rutile-type silicon dioxide by PBE => computed smallest direct gap 5.013 eV; vs experiment: optical gap 8.75 eV (single crystal, 290 K, optical absorption threshold)
chalcopyrite AIS (I-42d) by HSE06@PBE => computed smallest direct gap 1.432 eV; vs experiment: band gap 1.9 eV (chalcopyrite, direct, at unspecified low temperature, electroreflectance)
orthorhombic Zr2PbSrO6 (Pmm2), -1.2% [010] uniaxial strain by HSE06@PBE (remark: doubtful: the step to a band edge, which was taken from another method's bands, may not hold here) => computed smallest direct gap 4.967 eV
YNbO4 (P-4m2) by HSE06@PBE => computed smallest direct gap 4.239 eV; vs experiment: YNbO4 (C2/c): optical gap 4.4 eV (luminescence excitation spectrum)
MgCd3ZnTe5 (Cm), +2% biaxial strain in the (001) plane by LDA => computed smallest direct gap 0.700 eV
monoclinic ordered In0.625Ga0.375Se (C2) by HSE06@PBE => computed smallest direct gap 1.156 eV
tetragonal ordered Mg0.5Zn0.5O (P4/mmm), +1% isotropic strain within the (001) plane by r2SCAN => computed smallest direct gap 3.593 eV; vs experiment: Mg0.5Zn0.5O (alloy, P63mc): band gap 4.5 eV (film)
cubic PtHfSi (F-43m), +1% isotropic strain within the (110) plane by PBE0@PBE => computed smallest direct gap 3.171 eV